How well do first-principles methods describe Gd3BWO9 (P63)?

Lattice constant a
- calculated, PBE+U: 8.7 Å
- experiment: 8.565 Å (hexagonal, 300 K, powder XRD)

Lattice constant c
- calculated, PBE+U: 5.486 Å
- experiment: 5.403 Å (hexagonal, 300 K, powder XRD)